DFT results

Task: estimate the GGA-PBEsol result for famatinite-type Ga₀.₇₅Al₀.₂₅As (+0.5% isotropic strain within the (100) plane).
Answer: calculated lowest direct band-gap energy E_dir 0.674 eV
Measurements on Ga0.75Al0.25As (alloy, F-43m) find a band gap of 1.81 eV (film, 300 K, direct, reflectivity).

Task: estimate the HSE06@PBE result for cubic rubidium cadmium fluoride (applied [001]–[110] shear of +0.75%).
Answer: calculated lowest direct band-gap energy E_dir 6.920 eV

Q: What does LDA give for bismuth telluride [R-3m, #166] (+1% isotropic strain within the (0001) plane) (remark: doubtful: the gap is so narrow that the bands may be crossed or inverted)?
A: The calculated lowest direct band-gap energy E_dir is 0.143 eV.
Experiment gives unstrained Bi2Te3 (R-3m) a smallest direct gap of 0.18 eV.

Task: estimate the LDA result for rock-salt rubidium iodide [Fm-3m, #225].
Answer: calculated lowest direct band-gap energy E_dir 3.743 eV
In experiments on it, the band gap is 6.2 eV (at an uncertain temperature).